Mg$_{4}$SnGeSi$_{2}$N$_{8}$ in P1 was studied in PBEsol, where its K$_{0}$ equals 157 GPa.
Within PBE+D3, InGaSeTe in R3m is found to have a K$_{0}$ of 25 GPa.
Within PET-OMat-S+D3(BJ) (machine-learned potential), Sn$_{3}$S$_{2}$Se$_{4}$ in C2/m is found to have a K$_{0}$ of 34 GPa.
TlBiSeTe in R3m was studied in PET-MAD-S 1.6 (machine-learned potential), where its K$_{0}$ equals 30 GPa.
Within PBE, ordered In$_{0.2}$Al$_{0.8}$ in I4/mmm is found to have a K$_{0}$ of 61 GPa.
Within PBEsol, Ga$_{2}$AlAs$_{3}$ in Cmc2$_{1}$ is found to have a K$_{0}$ of 71 GPa.
Ga4AsP3 in P-43m was studied in PBEsol, where its K$_{0}$ equals 81 GPa.
ScGaO$_{3}$ in R32 was studied in r2SCAN, where its K$_{0}$ equals 209 GPa.
Sn$_{5}$Si$_{4}$C$_{3}$ in Cm was studied in MACE-MPA-0 (machine-learned potential), where its K$_{0}$ equals 72 GPa.
In$_{4}$P$_{3}$N in P$\bar{4}$3m was studied in PBE, where its K$_{0}$ equals 69 GPa.
TiMoCoAu in P4mm was studied in SevenNet-l3i5 (machine-learned potential), where its K$_{0}$ equals 162 GPa.
C1 Ge1 Mn2 Y1 in Cmcm, orthorhombic was studied in PET-OMat-S (machine-learned potential), where its K$_{0}$ equals 135 GPa.
Within PET-OMat-S (machine-learned potential), Na4Au2SbAs in Amm2 is found to have a K$_{0}$ of 26 GPa.
Within PBEsol, InGaTe5 in I-4 is found to have a K$_{0}$ of 21 GPa.
Within PET-OMat-S (machine-learned potential), Rh$_{2}$Co$_{3}$CuNi$_{2}$ in Fmm2 is found to have a K$_{0}$ of 180 GPa.
Within PBEsol, TiCuAl$_{4}$ in I4/mmm is found to have a K$_{0}$ of 83 GPa.
Within SevenNet-0 (machine-learned potential), VFeSb in F-43m is found to have a K$_{0}$ of 120 GPa.
When AlN (wurtzite, P63mc) is measured, the bulk modulus is 208 GPa (powder, high-pressure XRD). AlN in F-43m was studied in PBE, where its K$_{0}$ equals 192 GPa.
InAlO$_{3}$ in R32 was studied in PBEsol, where its K$_{0}$ equals 201 GPa.
Ni$_{6}$AsP$_{2}$ in P$\bar{6}$ was studied in MACE-MPA-0 (machine-learned potential), where its K$_{0}$ equals 174 GPa.
Experimentally, CsI (CsCl structure, Pm-3m) has a bulk modulus of 11.89 GPa (ultrasonic). Within PBEsol, CsI in Fm-3m is found to have a K$_{0}$ of 10 GPa.
ordered LiSe$_{0.75}$S$_{0.25}$ in P3m1 was studied in PET-OMat-S (machine-learned potential), where its K$_{0}$ equals 33 GPa.
Measurements on SnS (Pnma) find a bulk modulus of 36.6 GPa (synchrotron powder XRD under pressure). rock-salt SnS in Fm-3m was studied in LDA, where its K$_{0}$ equals 68 GPa.
Within PBE, Pb2SnS2Se in Cm is found to have a K$_{0}$ of 39 GPa.
ordered SnAs$_{0.25}$P$_{0.75}$ in Pm$\bar{3}$m was studied in PBEsol, where its K$_{0}$ equals 80 GPa.
BiSbS$_{2}$Te in P2/m was studied in PET-MAD-S 1.6+D3(BJ) (machine-learned potential), where its K$_{0}$ equals 37 GPa.
Cu$_{2}$InAlO$_{4}$ in P2/m was studied in LDA, where its K$_{0}$ equals 171 GPa.
selenium monosulfide in P4/mmm was studied in AM05, where its K$_{0}$ equals 59 GPa.
Within SevenNet-l3i5 (machine-learned potential), WMoN2 in P3m1 is found to have a K$_{0}$ of 385 GPa.
In$_{2}$GaAl$_{2}$Sb$_{5}$ in R3m was studied in PET-OMat-S (machine-learned potential), where its K$_{0}$ equals 42 GPa.
Within PBE, In$_{3}$Al$_{2}$GaN$_{6}$ in C2/m is found to have a K$_{0}$ of 192 GPa.
ordered AlAs$_{0.5}$Sb$_{0.5}$ in Cm was studied in PBE, where its K$_{0}$ equals 57 GPa.